DFT results

| Compound | Space group | System | Functional | Result | experiment |
|---|---|---|---|---|---|
| HI | Fm-3m | at 1.5 GPa | rev-vdW-DF2 | average volume per atom 17.7 Å^3/atom | HI (C2/c) at ambient pressure: volume = 28.91 Å³/atom (diffraction) |
| B20-type manganese monogermanide | - | [001] axis strained uniaxially by -3% | DFT-HSE06 | total magnetic moment per atom 1.31 μB/atom | unstrained MnGe (B20, P213): saturation moment per atom = 0.95 μB (in a saturating field, 5 K, approximate; field-induced technical saturation above about 13 T, helimagnet, magnetization curves) |